In2O3 in P3121, No. 152 (-1% isotropic strain within the (11-20) plane) was studied in r²SCAN+rVV10, where its calculated smallest valence-to-conduction band gap at the same k-point equals 0.941 eV. In experiments on unstrained In2O3 (cubic, Ia-3), the band gap is 2.8 eV (direct). HfSnS4 in P-3m1, No. 164 was studied in PBE+D3(BJ), where its average volume per atom equals 22.0 Å³/atom. GaPO4 in I-4, No. 82 (uniaxially strained by +1.2% along [110]) was studied in PBEsol, where its average volume per atom equals 15.2 Å³/atom. Experimentally, unstrained GaPO4 (P3121) has a volume of 12.74 Å³/atom (293 K, diffraction). Within PBEsol, Sr2SnS4 in Ama2, No. 40 (+2.4% isotropic strain within the (010) plane) is found to have an a of 10.19 Å, a cell parameter along the b axis of 10.06 Å, a lattice constant c of 7.382 Å, a calculated density of 3.709 g cm⁻³, an average nearest-neighbor distance of 2.561 Å and a minimum first-shell distance around S of 2.406 Å. As measured, Sr2SnS4 (Ama2) has a = 9.977, b = 10.311, c = 7.243 Å (diffraction, on the paper's own axes). As measured, unstrained Sr2SnS4 (orthorhombic) has a density of 3.66 g/cm³ (alternative orthorhombic cell, X-ray density). Cd6S4SeTe in P3m1 was studied in Stillinger-Weber (force field), where its bulk modulus B_0 equals 57 GPa. Within PET-OMAD-S (machine-learned potential), Cs2PdF6 in Fm-3m (-2% uniaxial strain along [111]) is found to have an average volume per atom of 19.9 Å³/atom. Experimentally, unstrained Cs2PdF6 (Fm-3m) has a volume of 20.25 Å³/atom (diffraction). Within PET-OMat-S (machine-learned potential), La2BAlO6 in P4/mmm, No. 123 is found to have a single-crystal elastic constant C44 of 158.6 GPa. Within PBEsol, Hf3Nb4C3N4 in Cm (-0.5% uniaxial strain along [010]) is found to have an average volume per atom of 11.1 Å³/atom.